Simulation summary

Sr2ZnHg3Al4 [Amm2] | PET-OMAD-S (machine-learned potential) | volume: 22.1 Å³/atom
rhombohedral Ba2CN2O [R-3m, rhombohedral] | DFT-HSE06 | volume: 20.3 Å³/atom
trigonal Ca2CoZnO2Se2 [P3m1, trigonal] | DFT-PBEsol (remark: not the ground state) | volume: 17.8 Å³/atom
Ti2Zn [P63/mmc] | HISS (remark: doubtful: a missing or small moment may come from starting with too little spin, or none) | volume: 15.9 Å³/atom
tetragonal Y2ZrP3 [I4/mmm, tetragonal] | MACE-MPA-0 (machine-learned potential) | energy of formation: -1.53 eV/atom
CaVZnF6 [P312] | MACE-MPA-0+D3(BJ) (machine-learned potential) | shear modulus (Hill average): 31.30 GPa | Young's modulus (Hill average): 83.16 GPa | elastic constant C11: 128.0 GPa | elastic constant C12: 68.04 GPa | elastic constant C13: 67.24 GPa | elastic constant C33: 85.55 GPa
tetragonal YLuV2O8 [I-4m2, tetragonal] | DFT-PBEsol | static permittivity: 11.9
GaCl3 [R-3], at 3 GPa | DFT (LDA) | lowest optical phonon at the zone centre (negative if imaginary): 98.36 cm⁻¹
orthorhombic LaNiO3 [Imma, orthorhombic] | HSE12s | computed band gap: 0.00 eV; vs measured: LaNiO3 (R-3c): band gap = 0 eV (a metal, no gap)
trigonal Ga6P3AsSb2 [P3m1, trigonal] | DFT-r2SCAN | lattice constant a: 4.043 Å | lattice constant c: 19.85 Å | density: 4.904 g/cm³ | mean distance to the nearest neighbour: 2.422 Å
tetragonal ScNbSn [P4/nmm, tetragonal] | DFT-r2SCAN | volume: 21.7 Å³/atom
WZrTa2Ge2 [I4mm] | r2SCAN-L | energy of formation: -0.19 eV/atom
In [Im-3m] | PET-OMAD-S (machine-learned potential) | volume: 25.8 Å³/atom; vs measured: In (I4/mmm): volume = 25.49 Å³/atom (diffraction)
wurtzite MgSe | PET-OMAD-S (machine-learned potential) (remark: without LO-TO splitting) | top optical phonon: 284 cm-1
monoclinic CsRbLi2TiSe4 [P2, monoclinic] | DFT-PBEsol | hole mass (harmonic mean over directions): 0.910 m_e | shear modulus (Hill average): 10.83 GPa | Young's modulus (Hill average): 26.97 GPa | Poisson's ratio (Hill average): 0.245 | longitudinal speed of sound in a polycrystal: 2.887 km/s
NbNi2 [Immm] | PET-OMat-S (machine-learned potential) | volume: 13.2 Å³/atom
Mn3Si [Pm-3n] | WC | net moment: 0.35 μB/atom
trigonal CdHg2ZnTe4 [P3m1, trigonal] | v2-sregTM (remark: doubtful: the gap is so narrow that the bands may be inverted) | mean electron mass: 0.03 m_e
orthorhombic LaNiPdAs2 [F222, orthorhombic] | HISS+SOC | volume: 18.0 Å³/atom
trigonal Nb5MoC3N3 [P3m1, trigonal] | DFT-PBEsol | lowest optical phonon at the zone centre (negative if imaginary): 79.25 cm⁻¹ | resistivity from phonons at 300 K (in the basal plane): 21.39 μΩ cm | resistivity from phonons at 300 K (along c): 66.77 μΩ cm | electron-phonon coupling constant λ: 0.368 | electrons' mean free path at 300 K: 6.247 nm
tetragonal CaFeRuGe2 [I-4m2, tetragonal] | DFT-PBEsol | energy of formation: -0.43 eV/atom
tetragonal BaRhGa [P4/nmm, tetragonal] | MACE-MPA-0 (machine-learned potential) (remark: doubtful: it relaxed to a cell whose proportions differ from the given one's by over 8%) | elastic constant C44: 9.16 GPa | Poisson's ratio (Hill average): 0.171 | longitudinal speed of sound in a polycrystal: 1.928 km/s | transverse speed of sound in a polycrystal: 1.214 km/s | elastic Debye temperature: 129.0 K
orthorhombic Sn2SbAs5 [Fmm2, orthorhombic] | DFT-PBEsol | density of states within about 0.4 eV of the Fermi level: 0.416 states/eV per atom | highest zone-centre vibration of the computed cell: 185.6 cm⁻¹
trigonal TaZrVN3 [P3, trigonal] | vdW-DF-cx | density of states within about 0.4 eV of the Fermi level: 0.342 states/eV per atom